Simulation summary

Crystal; Symmetry; System; Theory; Volume [Å³ per atom]; lab value
Pt2Al3; P-3m1; P = 16 GPa; PET-OMat-S (machine-learned potential); 14.9; -
2H-silver; -; -; DFT-LDA; 16.3; volume = 17.81 Å³/atom (diffraction)
PtTiSi; F-43m; -; r²SCAN; 16.3; -
face-centered cubic copper; -; -; GGA-PBE; 12.0; volume = 11.81 Å³/atom (diffraction)